DFT results

SevenNet-0 (machine-learned potential) predicts that wurtzite GaN (remark: without LO-TO splitting) has a highest-frequency Γ mode without LO–TO splitting of 633 1/cm. In the lab, GaN (P63mc) shows a highest zone-centre phonon of 692 cm⁻¹ (300 K, inelastic x-ray scattering).